Calculated properties

formula & symmetry & case & method & remark & result & experimental value \\
\hline
BeHg3Te4 & P-43m & temperature: 300 & hybrid DFT (HSE06) & - & lattice thermal conductivity in its best direction at 300 K by the Boltzmann equation in HSE06 1.46 W/(m K); mean lattice thermal conductivity with one isotope of each element at 300 K by the Boltzmann equation in HSE06 1.46 W/(m K); share of the heat-carrying phonons' scattering that is by four-phonon collisions at 300 K by the Boltzmann equation in HSE06 29.8 %; free path beyond which half of the heat is carried at 300 K by the Boltzmann equation in HSE06 56.7 nm; lattice thermal conductivity along a at 300 K by the Boltzmann equation in HSE06 1.46 W/(m K); lattice thermal conductivity along b at 300 K by the Boltzmann equation in HSE06 1.46 W/(m K) & - \\
GaAl2P3 & Cc & - & hybrid DFT (HSE06) & - & lattice thermal conductivity in its best direction at 300 K by the Boltzmann equation in HSE06 42.78 W/(m K) & - \\
FeSi-type RuGe & - & temperature: 300 & hybrid DFT (HSE06) & - & lattice thermal conductivity in its best direction at 300 K by the Boltzmann equation in HSE06 11.69 W/(m K); mean lattice thermal conductivity with one isotope of each element at 300 K by the Boltzmann equation in HSE06 12.41 W/(m K); share of the heat-carrying phonons' scattering that is by four-phonon collisions at 300 K by the Boltzmann equation in HSE06 3.0 %; free path beyond which half of the heat is carried at 300 K by the Boltzmann equation in HSE06 40.7 nm; lattice thermal conductivity along a at 300 K by the Boltzmann equation in HSE06 11.69 W/(m K); lattice thermal conductivity along b at 300 K by the Boltzmann equation in HSE06 11.69 W/(m K) & - \\
CuBTeSe & Cc & - & hybrid DFT (HSE06) & - & lattice thermal conductivity in its best direction at 300 K by the Boltzmann equation in HSE06 7.62 W/(m K) & - \\
AlSiCN & P3m1 & - & hybrid DFT (HSE06) & - & lattice thermal conductivity in its best direction at 300 K by the Boltzmann equation in HSE06 350.25 W/(m K) & - \\
Cd2OTe & I-42d & temperature: 300 & HSE06+D3 & - & lattice thermal conductivity in its best direction at 300 K by the Boltzmann equation in HSE06 2.21 W/(m K); mean lattice thermal conductivity with one isotope of each element at 300 K by the Boltzmann equation in HSE06 2.17 W/(m K); share of the heat-carrying phonons' scattering that is by four-phonon collisions at 300 K by the Boltzmann equation in HSE06 17.6 %; free path beyond which half of the heat is carried at 300 K by the Boltzmann equation in HSE06 23.2 nm; lattice thermal conductivity along a at 300 K by the Boltzmann equation in HSE06 2.21 W/(m K); lattice thermal conductivity along b at 300 K by the Boltzmann equation in HSE06 2.21 W/(m K) & - \\
AlSrGeF & P3m1 & temperature: 300, grain: 20 & hybrid DFT (HSE06) & - & lattice thermal conductivity in its best direction at 300 K by the Boltzmann equation in HSE06 3.98 W/(m K); mean lattice thermal conductivity with one isotope of each element at 300 K by the Boltzmann equation in HSE06 3.82 W/(m K); share of the heat-carrying phonons' scattering that is by four-phonon collisions at 300 K by the Boltzmann equation in HSE06 11.9 %; free path beyond which half of the heat is carried at 300 K by the Boltzmann equation in HSE06 27.7 nm; lattice thermal conductivity along a at 300 K by the Boltzmann equation in HSE06 3.98 W/(m K); lattice thermal conductivity along b at 300 K by the Boltzmann equation in HSE06 3.98 W/(m K) & - \\
Cd2HgS3 & Imm2 & temperature: 300 & hybrid DFT (HSE06) & - & lattice thermal conductivity in its best direction at 300 K by the Boltzmann equation in HSE06 3.52 W/(m K); mean lattice thermal conductivity with one isotope of each element at 300 K by the Boltzmann equation in HSE06 3.02 W/(m K); share of the heat-carrying phonons' scattering that is by four-phonon collisions at 300 K by the Boltzmann equation in HSE06 28.9 %; free path beyond which half of the heat is carried at 300 K by the Boltzmann equation in HSE06 43.1 nm; lattice thermal conductivity along a at 300 K by the Boltzmann equation in HSE06 3.52 W/(m K); lattice thermal conductivity along b at 300 K by the Boltzmann equation in HSE06 2.63 W/(m K) & - \\
GaF3 & R-3c & temperature: 300 & hybrid DFT (HSE06) & - & lattice thermal conductivity in its best direction at 300 K by the Boltzmann equation in HSE06 10.05 W/(m K); mean lattice thermal conductivity with one isotope of each element at 300 K by the Boltzmann equation in HSE06 8.13 W/(m K); share of the heat-carrying phonons' scattering that is by four-phonon collisions at 300 K by the Boltzmann equation in HSE06 9.4 %; free path beyond which half of the heat is carried at 300 K by the Boltzmann equation in HSE06 14.8 nm; lattice thermal conductivity along a at 300 K by the Boltzmann equation in HSE06 7.14 W/(m K); lattice thermal conductivity along b at 300 K by the Boltzmann equation in HSE06 7.14 W/(m K) & - \\
SnSb2Te4 & R-3m & temperature: 300 & HSE06+D3 & k-mesh untested & lattice thermal conductivity in its best direction at 300 K by the Boltzmann equation in HSE06 2.04 W/(m K); mean lattice thermal conductivity with one isotope of each element at 300 K by the Boltzmann equation in HSE06 1.84 W/(m K); lattice thermal conductivity along a at 300 K by the Boltzmann equation in HSE06 2.04 W/(m K); lattice thermal conductivity along b at 300 K by the Boltzmann equation in HSE06 2.04 W/(m K); lattice thermal conductivity along c at 300 K by the Boltzmann equation in HSE06 1.41 W/(m K) & thermal conductivity 0.56 W/(m K) (320 K, less the electrons' part) \\
ScSbS3 & P21/m & temperature: 300 & HSE06+D3 & - & lattice thermal conductivity in its best direction at 300 K by the Boltzmann equation in HSE06 10.05 W/(m K); mean lattice thermal conductivity with one isotope of each element at 300 K by the Boltzmann equation in HSE06 6.01 W/(m K); share of the heat-carrying phonons' scattering that is by four-phonon collisions at 300 K by the Boltzmann equation in HSE06 3.8 %; free path beyond which half of the heat is carried at 300 K by the Boltzmann equation in HSE06 63.5 nm; lattice thermal conductivity along a at 300 K by the Boltzmann equation in HSE06 6.03 W/(m K); lattice thermal conductivity along b at 300 K by the Boltzmann equation in HSE06 10.05 W/(m K) & - \\
chalcopyrite ZnSiAs2 & I-42d & - & hybrid DFT (HSE06) & - & lattice thermal conductivity in its best direction at 300 K by the Boltzmann equation in HSE06 21.26 W/(m K) & - \\